ditantalum carbide (Ta2C) (P63mc); r2SCAN; volume 13.8 Å^3/atom; vs experimental value: Ta2C (P-3m1): volume = 13.77 Å³/atom (293 K, diffraction)